## ZrSi3O8 (Cmmm, No. 65)
MACE-MPA-0 (machine-learned potential) results
volume: 9.2 Å³/atom

## CuC2N2S2 (P-1, No. 2), under biaxial strain of +2% in the (010) plane
vdW-DF-cx results
volume: 17.2 Å³/atom
measured: unstrained CuC2N2S2 (P-1): volume 17.25 Å³/atom (300 K, diffraction)

## LiNbS3 (R-3c, No. 167), 16 GPa
PET-OMAD-S (machine-learned potential) results
volume: 16.3 Å³/atom

## Ge4SiC3 (Pmm2, No. 25)
PET-OMat-S (machine-learned potential) results
volume: 14.6 Å³/atom

## NdOI (P4/nmm, No. 129)
PBE+D3(BJ) results
volume: 24.3 Å³/atom

## Zr2TiMoN4 (I-4m2, No. 119), under biaxial strain of -1% in the (001) plane
DFT (r2SCAN) results
volume: 10.8 Å³/atom

## Si2GeO6 (C222, No. 21), 5 GPa
DFT (PBE) results
volume: 14.3 Å³/atom

## hexagonal-diamond germanium (P63/mmc, No. 194), 1.5 GPa
DFT (PBEsol) results
volume: 22.3 Å³/atom
measured: Ge (Fd-3m) at ambient pressure: volume 22.63 Å³/atom (diffraction)

## GaAl2 (I4/mmm, No. 139), 5 GPa
DFT (PBE) results
volume: 16.0 Å³/atom

## HZO (Pc, No. 7), under biaxial strain of -1.5% in the (001) plane
DFT (r2SCAN) results
volume: 11.0 Å³/atom

## LaBiO3 (R3c, No. 161), +2% [0001] uniaxial strain
DFT (PBEsol) results
volume: 16.8 Å³/atom

## Hg4GeS6 (Cc), -1.5% biaxial strain in the (001) plane
PET-OMAD-S+D3(BJ) (machine-learned potential) results
volume: 21.9 Å³/atom